Computed values

| compound | space group | case | functional | remark | result | experiment |
|---|---|---|---|---|---|---|
| AlGa₂Li₃O₆ (100) surface | C2/m, #12 | 4.3 Å thick | LDA | - | electron affinity 3.0 eV | - |
| MnTiP2 | P-3m1 | - | PBEsol | - | density of states within about 0.4 eV of the Fermi level 0.718 states/eV per atom; spin polarisation near the Fermi level -13.08 %; largest spin moment on one atom 2.259 μB | - |
| cubic cesium hexaiodozirconate (111) surface | - | 13.3 Å thick | HSE06@PBE | - | theoretical smallest direct gap 3.176 eV | - |
| MgCdZn6O8 | Cm | - | HSE06@PBE | - | theoretical band gap 2.4 eV | - |
| Ga₅P₂Sb₃ | Imm2, #44 | - | PBEsol | - | volume 25 Å³/atom | - |
| CdHg₂Se₃ (11-20) surface | P3m1, #156 | 8.7 Å thick | PBEsol | - | mean distance to the nearest neighbour 2.592 Å; distance between the film's outermost nuclei 7.026 Å; shortest distance between two atoms 2.585 Å | - |
| Bi₃GaIn₃Sb | Pmm2, #25 | tin on the indium site (Sn_In) (site 2 of 3), 8.33% Sn doping | rev-vdW-DF2 | - | lattice constant a 4.903 Å; lattice constant b 4.865 Å; lattice constant c 9.759 Å; mean distance from the doped site to its 12 nearest neighbours 3.517 Å; change in volume per atom 0.503 % | - |
| BiZn (001) surface | Pbca, #61 | 4.2 Å thick | PET-OMat-S (machine-learned potential) | - | surface energy 0.2 J/m2 | - |
| 2H-barium cobaltate | P6₃/mmc, #194 | - | PBEsol | - | volume 13 Å³/atom | BaCoO3 (P-6m2): volume = 13.11 Å³/atom (diffraction) |
| S₄VW | - | nanosheet | PBEsol | - | lattice constant a 3.143 Å; lattice constant b 5.456 Å; height between the outermost atoms 3.044 Å | - |
| Cd₂MoO₈W | P2, #3 | neutral oxygen vacancy (V_O) (site 4 of 4), supercell of 24 atoms | HSE06@PBE | - | theoretical widest gap near the Fermi level 2.222 eV; theoretical gap between filled and empty levels 1.960 eV | - |
| ZnSnO3 | C2/m | - | PBE | without LO-TO splitting | top optical phonon 641 cm-1 | - |
| cuprite-type argentous oxide (111) surface | - | 10.9 Å thick | WC | - | ionization energy 5.0 eV | - |
| RbCu4S3 | P4/mmm | Se substituting for S (8-fold site), 1 in 12 | MACE-MPA-0 (machine-learned potential) | - | substitution energy 0.1 eV | - |
| sillimanite (Al₂O₅Si) | Pnma, #62 | neutral silicon vacancy (V_Si), supercell of 32 atoms | r²SCAN | - | mean outward shift of the defect site's first shell of neighbours 0.137 Å; largest shift of a host atom 0.333 Å | - |
| AuCuSn₂ | Pnnm, #58 | - | WC | doubtful: it includes the strain energy of another functional's geometry | energy of formation 0.0 eV/atom | - |
| Cu₄NaO₄ | P-3m1, #164 | - | MACE-MPA-0 (machine-learned potential) | - | energy of formation -0.7 eV/atom | - |
| CoRuSi₄ | C2/m, #12 | - | PBE | - | density of states within about 0.4 eV of the Fermi level 0.352 states/eV per atom | - |
| B2 TiOs | Pm-3m | (110) surface, 13.0 Å film | PBEsol | - | density of states within about 0.2 eV of the Fermi level 0.604 states/eV per atom | - |
| Ga5P2As3 | R3m | Si substituting for As (site 2 of 3), 1 in 12 | r²SCAN+D3(BJ)-ATM | doubtful | net spin moment of the cell 0.447 μB; largest spin moment on one atom 0.049 μB | - |
| NbWTi2O8 | Cm | - | PBEsol | doubtful: the cell isn't fully relaxed | transverse speed of sound in a polycrystal 3.496 km/s; elastic Debye temperature 506.0 K | - |
| W3MoS7Se | P3m1 | - | HSE06@PBE | - | theoretical widest gap near the Fermi level 1.099 eV; theoretical gap between filled and empty levels 1.099 eV | - |
| Cd₃Mg₂O₆Zn | C2/m, #12 | - | PBE | - | volume 12 Å³/atom | - |
| PbS₂Sn (110) surface | Pmc2₁, #26 | 5.9 Å thick | PBE | - | theoretical band gap 1.2 eV | bulk PbS2Sn (Pnma): optical gap = 1.05 eV |
| Mg5ZnO6 | C2/m | (100) surface, 19.0 Å film | PBEsol | - | surface energy 1.0 J/m2 | - |
| CaCdF₄ (101) surface | P4/mmm, #123 | 12.7 Å thick | PBE0@PBE | - | theoretical smallest direct gap 7.097 eV | - |
| niobium(IV) bromide | C2/m, #12 | - | PET-MAD-S 1.6+D3(BJ) (machine-learned potential) | - | energy of formation -1.3 eV/atom | - |
| AsBiK₂S₆Sn | P3, #143 | - | LDA | - | longitudinal speed of sound in a polycrystal 3.749 km/s; transverse speed of sound in a polycrystal 1.982 km/s; elastic Debye temperature 224.9 K | - |
| B-alpha cesium tin triiodide | - | - | r²SCAN | - | energy of formation -1.2 eV/atom | - |
| Co₃Cu₂ (001) surface | Immm, #71 | 19.0 Å thick | r²SCAN | - | net moment 1.1 μB/atom | - |
| Ruddlesden-Popper Ba2PbO4 | I4/mmm | (001) surface, 6.7 Å film | HSE06@PBE | - | ionization energy 4.8 eV | - |
| ZnHg2S2Se | P1 | - | PBEsol | - | mean distance from Zn to its 4 nearest neighbours 2.373 Å | - |